compound & space group & case & measured & method & remark & result \\
\hline
ramsdellite MnO2 & Pnma & (001) surface, 4.6 Å film & - & GGA-PBE & not the ground state & magnetization M 1.00 μ_B/atom \\
monoclinic Nb$_2$S$_5$ & C2, #5 & (100)-oriented surface, t$_{film}$ = 11.7 Å & - & HSE06+D3(BJ) & - & CBM depth below vacuum 5.60 eV \\
monoclinic ordered Ge$_{0.375}$Si$_{0.625}$ & C2/c, #15 & neutral Ge-on-Si antisite (site 3 of 3), Si-rich limit, 32-atom supercell & - & GGA-PBE & - & E$_{form}$ -0.03 eV \\
hexagonal TaWS$_4$ & P$\bar{6}$m2, #187 & neutral F in an interstitial position, supercell size: 24 atoms & - & PBE+D3(BJ) & doubtful: a label or description may not fit the structure that was computed & largest atomic shift in the host crystal 0.651 Å \\
delafossite PdCoO2 & R-3m & (11-20) surface, 7.2 Å film & - & CHGNet 0.3.0 (machine-learned potential) & - & surface formation energy 0.62 J/m^2 \\
chalcostibite-type CuSbSe$_2$ & - & (010)-oriented surface, t$_{film}$ = 6.1 Å & CuSbSe2 (Pnma): ionisation energy 4.88 eV (hydrazine solution-processed film) & r2SCAN meta-GGA & - & ionisation energy 5.13 eV \\
quartz-type GeO$_2$ & - & - & volume 13.53 Å³/atom (diffraction) & GGA-PBE & - & mean atomic volume 14.2 Å^3/atom \\
orthorhombic Ba$_2$ZnN$_2$ & Immm, #71 & C substitutional on N, -1% equibiaxial strain parallel to (100), C doping level 10% & - & rSCAN & - & calculated HOMO-LUMO energy gap ΔE$_{HL}$ 0.156 eV \\
6R-CaSi$_2$ & - & (11$\bar{2}$0)-oriented surface, t$_{film}$ = 5.8 Å & bulk CaSi2 (6-layer polytype, R-3m): band gap 0 eV (metallic, no gap) & GGA-PBEsol & - & calculated VBM–CBM gap 0.00 eV \\
orthorhombic Fe$_2$PtNi & Pmmm, #47 & - & - & WC & - & magnetization M 1.67 μ_B/atom \\
rhombohedral ordered AlP$_{0.5}$As$_{0.5}$ & R3m, #160 & (11$\bar{2}$0)-oriented surface, t$_{film}$ = 7.9 Å & - & DFT-LDA & - & ionisation energy 5.63 eV \\
zinc-blende ZnO & - & - & ZnO (P63mc): volume 11.80 Å³/atom (diffraction) & PET-OMat-S+D3(BJ) (machine-learned potential) & - & mean atomic volume 12.1 Å^3/atom \\